formula & space group & case & experiment & functional & remark & volume per atom [Å^3/atom] \\
\hline
rutile GeO2 & P42/mnm & +0.5% biaxial strain in the (001) plane & unstrained GeO2 (P42/mnm): volume = 9.22 Å³/atom (diffraction) & DFT-PBE & - & 9.8 \\
Cs$_2$Se$_3$ & Cmc2$_1$, no. 36 & - & volume = 37.86 Å³/atom (diffraction) & DFT-PBEsol & - & 36.0 \\
Ti$_5$NbN$_6$ & C2/m, no. 12 & (001) plane strained biaxially by -1.5% & - & CHGNet 0.3.0 (machine-learned potential) & - & 9.7 \\
YTaO$_4$ & P$\bar{4}$m2, no. 115 & under 2 GPa & YTaO4 (P2/c) at ambient pressure: volume = 12.25 Å³/atom (diffraction) & DFT-r2SCAN & - & 11.3 \\
rhombohedral BaTiO$_3$ & - & - & volume = 12.84 Å³/atom (diffraction) & rigid-ion Morse (force field) & doubtful & 12.8 \\
rhombohedral FeF3 & R-3c & +3% biaxial strain in the (0001) plane & unstrained FeF3 (R-3c): volume = 12.98 Å³/atom (diffraction) & DFT-PBE & doubtful & 14.9 \\
Li$_4$YSbO$_6$ & C2, no. 5 & - & - & DFT-PBE & - & 10.8 \\
SnSi11 & Cm & - & - & DFT-PBE & - & 21.5 \\
MnFeNi & Imm2, no. 44 & (001) plane strained biaxially by -2.4% & - & MEAM (force field) & - & 11.5 \\
Ni2AsBr & P-4m2 & - & - & DFT-r2SCAN & - & 18.5 \\
Al$_2$AsP & R3m, no. 160 & (11$\bar{2}$0) plane strained biaxially by +1% & - & SevenNet-0+D3(BJ) (machine-learned potential) & - & 21.7 \\
Li$_6$Ti$_2$CrF$_{18}$ & P$\bar{3}$m1, no. 164 & - & - & PBE+U & - & 11.1 \\
MnFeCo$_6$ & P4/mmm, no. 123 & - & - & PET-OMat-S (machine-learned potential) & - & 11.0 \\
Ir$_2$PtNiSi$_4$ & Pm, no. 6 & - & - & MACE-MPA-0 (machine-learned potential) & - & 14.2 \\
paraelectric LiNbO$_3$ & R$\bar{3}$c, no. 167 & - & volume = 10.29 Å³/atom (diffraction) & WC & - & 10.7 \\
TaV$_2$ Laves phase & Fd$\bar{3}$m, no. 227 & - & volume = 15.29 Å³/atom (diffraction) & DFT-PBEsol & - & 14.6 \\